| Crystal | Space group | Case | Method | Remark | Result | experiment |
|---|---|---|---|---|---|---|
| HfZr2N3 | #164 | -3% biaxial strain in the (0001) plane | r2SCAN | - | density of states N(E) averaged over approximately E_F ± 0.2 eV 0.281 states/eV per atom | - |
| Mg6GeZnSe8 | #12 | - | MACE-MPA-0 (machine-learned potential) | - | lowest optical-branch frequency at the BZ center (negative for an imaginary mode) 37.98 cm-1 | - |
| ordered TiSi0.5Ge0.5 | #47 | - | PBEsol | without LO-TO splitting | maximum zone-center phonon frequency (no LO-TO splitting) 367 cm-1 | - |
| platinum(IV) selenide | - | 2D form, on the lattice of HfSe2 | HSE06@PBE | - | ionisation energy 6.16 eV | - |
| Ag | Fm-3m | -1% uniaxial strain along [001] | revPBE+D3(BJ) | - | computed energy band gap 0.00 eV | unstrained Ag (Fm-3m): band gap = 0 eV (a metal, no gap) |
| RuNiGe4 | #166 | - | SevenNet-0 (machine-learned potential) | - | average volume per atom 16.7 Å3/atom | - |
| ordered Hf0.75Ti0.25C | #123 | - | r²SCAN+SOC | - | density of states N(E) averaged over approximately E_F ± 0.2 eV 0.122 states/eV per atom | - |
| α-elemental tin | #227 | at 2 GPa | PET-MAD-S 1.6 (machine-learned potential) | - | average volume per atom 34.0 Å3/atom | Sn (Fd-3m) at ambient pressure: volume = 34.19 Å³/atom (diffraction) |
| ordered Mg0.5Zn0.5O | #65 | - | TPSS | - | computed energy band gap 2.15 eV | Mg0.5Zn0.5O (alloy): band gap = 4.5 eV (film, metastable solid solution) |
| Ni2ZnP2O8 | #70 | - | PBE+U | - | highest spin magnetic moment among all atomic sites 1.790 Bohr magnetons | - |
| TaMo2Co8Ni | Pmm2 | - | MACE-MPA-0 (machine-learned potential) | - | incompressibility 231 GPa | - |
| YInGa2O6 | #146 | - | PBEsol | doubtful | m_h* (harmonic average over directions) 3.056 mₑ | - |
| titanium monoaluminide | #187 | - | optB86b-vdW | without LO-TO splitting | maximum zone-center phonon frequency (no LO-TO splitting) 340 cm-1 | - |
| HfMoN2 | #187 | - | optB88-vdW | - | density of states N(E) averaged over approximately E_F ± 0.2 eV 0.651 states/eV per atom | - |
| α-lithium gallium oxide | - | - | PBEsol | - | average volume per atom 8.8 Å3/atom | LiGaO2 (Pna21): volume = 10.75 Å³/atom (diffraction) |
| VSe | P63/mmc | on the lattice of VS | WC | - | computed energy band gap 0.00 eV | - |
| SrPSe3 | P21/c | +1.5% biaxial strain in the (001) plane | HSE06@PBE | - | computed minimum direct energy gap 3.014 eV | - |
| Zr2CN | #123 | - | AM05 | - | density of states N(E) averaged over approximately E_F ± 0.2 eV 0.249 states/eV per atom; average v_F 8.095 10⁵ m/s | - |
| rhombohedral BFO | - | -2% uniaxial strain along [0001] | PBEsol | - | lattice parameter a 5.565 Å; c lattice constant 13.36 Å; density ρ 8.699 g/cm^3; ⟨d_NN⟩ 2.012 Å; shortest O–neighbor distance in the first coordination shell 1.937 Å; distance from oxygen to the furthest atom in its first coordination sphere 2.429 Å | unstrained BiFeO3 (R3c): density = 8.38 g/cm³ (bulk); unstrained BiFeO3 (rhombohedrally distorted perovskite, R3c): a = 5.571, c = 13.858 Å (single crystal, hexagonal setting, single-crystal diffraction) |
| Sb2Ga3N5 | #160 | - | PET-OMat-S (machine-learned potential) | - | formation enthalpy 0.04 eV/atom | - |
| NbMo2N3 | #187 | +0.5% biaxial strain in the (10-10) plane | r2SCAN | - | average volume per atom 10.3 Å3/atom | - |
| CdSnO2 | #99 | - | r2SCAN | - | computed energy band gap 0.62 eV | - |
| Hf3ZrS6Se2 | #6 | +4.5% biaxial strain in the (001) plane | HSE06 | - | computed energy band gap 1.49 eV | - |
| rock-salt NaCl | Fm-3m | - | PBE | - | average volume per atom 23.2 Å3/atom | volume = 22.43 Å³/atom (diffraction) |